DFT results

Task: estimate the r²SCAN result for a (10-10)-oriented Ag1 W6 surface [No. 148] (10.3 Å film).
Answer: work function 4.7 eV

In experiments on HfO2 (P21/c), a = 5.117, b = 5.175, c = 5.291 Å (on the paper's own axes).
Q: What does HSE06 give for baddeleyite-type hafnium(IV) oxide?
A: The cell parameter a is 5.127 Å, the lattice parameter b is 5.175 Å and the lattice constant c is 5.301 Å.

Task: estimate the PBEsol result for C3 N4 Nb4 W3 [No. 156].
Answer: mean density of states in a window of roughly ±0.4 eV centred on EF 0.194 states/eV per atom

Q: What does HSE06 give for a neutral vacancy on the silicon sublattice (V(Si)) (site 7 of 7) in Ge3 Si7 Sn4 [No. 1] (28-atom cell)?
A: The calculated ε(lowest unoccupied) − ε(highest occupied) is 0.000 eV.